Calculated properties

Ba₃CaPt₂ in R3m, no. 160 / r2SCAN meta-GGA / density 5.57 g/cm³ / energy above competing phases 47 meV/atom / cohesive energy 3.96 eV/atom / states at Fermi level 0.38 per eV per atom
CaTeBrF in P222₁, no. 17 / r2SCAN+rVV10 / volume 27.9 Å³ per atom
TlBiO2 in P2 / r2SCAN with spin-orbit coupling / band gap with spin-orbit coupling in r2SCAN 2.01 eV
zinc blende ZnTe / HSE06 hybrid DFT / theoretical least direct gap 2.32 eV / theoretical band gap with spin-orbit coupling 2.01 eV; vs experimental value: band gap 2.25 eV (sphalerite, at Γ), band gap 2.28 eV (cubic, 300 K, direct)
GaGeP in P3m1, no. 156 / r2SCAN meta-GGA / formation energy -0.31 eV per atom
NdTaO₄ (neodymium tantalate) in P2₁, no. 4, spin-unpolarized / r2SCAN meta-GGA / volume 13.3 Å³ per atom; vs experimental value: NdTaO4 (C2/c): volume 13.12 Å³/atom (diffraction)
Li₂SnGeS₄ in Ama2, no. 40 / r2SCAN+rVV10 / volume 20.8 Å³ per atom
ReAlSi in P4/nmm, no. 129 / r2SCAN meta-GGA / theoretical band gap 0.57 eV
NaAl2Si2 in P-3m1 / r2SCAN meta-GGA / density 2.07 g/cm³ / energy above competing phases 108 meV/atom / cohesive energy 3.51 eV/atom / states at Fermi level 0.37 per eV per atom
Sc₃O₃(BO₃) in P6₃/m, no. 176 / r2SCAN meta-GGA / density 3.38 g/cm³ / energy above competing phases 53 meV/atom / cohesive energy 7.04 eV/atom
TlC₂N₃ in Imm2, no. 44 / r2SCAN+rVV10 (remark: without LO-TO splitting) / highest zone-center phonon 2245 cm⁻¹
Pd₃Te₂ in Cmcm, no. 63 / r2SCAN meta-GGA / magnetic moment 0.00 μB per atom